Simulation summary

| Compound | Space group | System | experiment | Functional | Remark | Result |
|---|---|---|---|---|---|---|
| Cs2SnS2O8 | R-3m, #166 | - | - | DFT-r2SCAN | - | average volume per atom 16.6 Å^3/atom |
| IrCuAl4 | I422 | - | - | PET-OMat-S (machine-learned potential) | - | enthalpy of formation -0.41 eV atom⁻¹ |
| W2Pt3 | I4/mmm, #139 | - | - | PET-OMat-S (machine-learned potential) | - | polycrystalline shear modulus in the Voigt-Reuss-Hill approximation 107.7 GPa; Young's modulus E in the Hill approximation 283.6 GPa; c11 465.8 GPa; c12 103.7 GPa; c13 198.8 GPa; c33 383.1 GPa |
| IrGe2 | Fm-3m, #225 | on the lattice of IrSn2 | - | DFT-PBEsol | - | calculated band-gap energy 0.00 eV |
| TaSi5C6 | P3m1 | - | - | WC | - | near-Fermi-level density of states (DOS, window half-width ≈ 0.4 eV) 0.183 states/eV per atom |
| RbSnBr3 | R-3c, #167 | - | - | DFT-PBEsol | - | maximum phonon frequency at Γ (simulation cell) 150.9 cm^-1 |
| ordered RbCl0.25Br0.75 | Pm-3m, #221 | +1.2% uniaxial strain along [110] | - | DFT-HSE06 | - | lowest zone-centre optic mode frequency (negative when imaginary) 33.55 cm^-1 |
| Ti3S5Se | R3, #146 | - | - | r2SCAN+D3(BJ)-ATM+SOC | - | average volume per atom 19.8 Å^3/atom |
| HfTiOS | R3m, #160 | - | - | DFT-HSE06 | - | calculated band-gap energy 0.00 eV |
| Au3SF2 | Immm | +2.4% uniaxial strain along [100], other dimensions held | - | vdW-DF2 | - | near-Fermi-level density of states (DOS, window half-width ≈ 0.2 eV) 0.298 states/eV per atom; strain energy 2.380 meV/atom; uniaxial tensile stress (negative in compression) 1.583 GPa |
| Cs2TeBr3Cl3 | Cm | - | - | DFT-r2SCAN | without LO-TO splitting | ω_max(Γ) 254 cm^-1 |
| PdCu4 | I4/m, #87 | +1.5% uniaxial strain along [001] | unstrained PdCu4 (P42/m): volume 12.44 Å³/atom (diffraction) | HSE12s | - | average volume per atom 12.8 Å^3/atom |
| Sr3Ti2SnO9 | P-3m1, #164 | -1.2% uniaxial strain along [11-20] | - | DFT-PBEsol | - | strain energy 1.445 meV/atom; uniaxial tensile stress (negative in compression) -3.144 GPa |
| Ag2ScF5 | Immm, #71 | at 3 GPa | - | DFT-r2SCAN | - | lowest zone-centre optic mode frequency (negative when imaginary) 74.90 cm^-1; mean high-frequency relative permittivity 2.899; long-wavelength index of refraction (isotropic average) 1.703 |
| K2PbSe2O8 | R-3m, #166 | -0.8% biaxial strain in the (11-20) plane | - | DFT-PBEsol | without LO-TO splitting | ω_max(Γ) 878 cm^-1 |
| Y3Au2Ag | P4/mmm, #123 | - | - | DFT-HSE06 | - | calculated band-gap energy 0.00 eV |